Computed values

Crystal; Space group; Method; Volume per atom [Å3/atom]; experiment
monoclinic Co15GeB16; Cm; r2SCAN; 7.8; -
Hf24CrGe15; Imm2; r2SCAN; 18.8; -
Mn5Si3-type Zr5Si3; P6_3/mcm; r2SCAN; 19.3; volume 18.71 Å³/atom (diffraction)
tetragonal In2BiSe; P4/mmm; r²SCAN+rVV10; 27.5; -